Calculated properties

Calculations on WMoSeTe3 (space group P-3m1) with PBE0@PBE (remark: doubtful: the step to a band edge, which was taken from another method's bands, may not hold here) yield a theoretical largest energy gap near the Fermi level of 1.436 eV and a theoretical HOMO-LUMO energy gap ΔE_HL of 1.436 eV.

Calculations on a Ga atom occupying a Si lattice site (site 3 of 3) in Sn2Ge3Si3 (space group P3m1, trigonal) (1 in every 12 substituted) with DFT (LDA) yield a substitution energy E_sub of -0.20 eV.

Calculations on a neutral Al vacancy (site 4 of 6) in Al3AsSb2 (space group P3m1) (36-atom cell) with DFT-PBEsol yield a mean outward relaxation of the nearest neighbours around the defect of -0.411 Å and a largest displacement of a host atom of 0.432 Å.

Calculations on the (001) surface of MgFe2O3 (space group I4/mmm) (19.3 Å film) with DFT-PBEsol yield a theoretical band gap of 0.00 eV.

With DFT-PBE, we obtain for the (001) surface of RuPtGeSi (space group P21) (14.7 Å film) a work function φ of 4.38 eV.

Calculations on InGaSb2 (space group Cm, monoclinic) with DFT-PBEsol yield a cell parameter a of 7.732 Å, a b of 4.463 Å, a c-axis lattice parameter of 7.759 Å, a ρ of 5.628 g/cc, an average nearest-neighbor distance ⟨d_NN⟩ of 2.693 Å and an average distance between Sb and its 4 nearest neighbours of 2.739 Å.

With DFT-PBEsol, we obtain for a Ga atom occupying a Cd lattice site (site 1 of 3) in CdZnO2 (space group Cm, monoclinic) (Ga doping level: 16.7%) a theoretical HOMO-LUMO energy gap ΔE_HL of 0.000 eV.

With DFT-r2SCAN, we obtain for chalcostibite copper antimony disulfide a cell parameter a of 6.083 Å, a b of 3.792 Å, a c-axis lattice parameter of 14.56 Å, a ρ of 4.933 g/cc, an average nearest-neighbor distance ⟨d_NN⟩ of 2.328 Å and a smallest interatomic separation of 2.283 Å. In experiments on CuSbS2 (Pnma), a = 6.021, b = 3.802, c = 14.501 Å (orthorhombic chalcostibite, powder XRD, on the paper's own axes) and the density is 5.01 g/cm³ (chalcostibite, calculated from X-ray cell).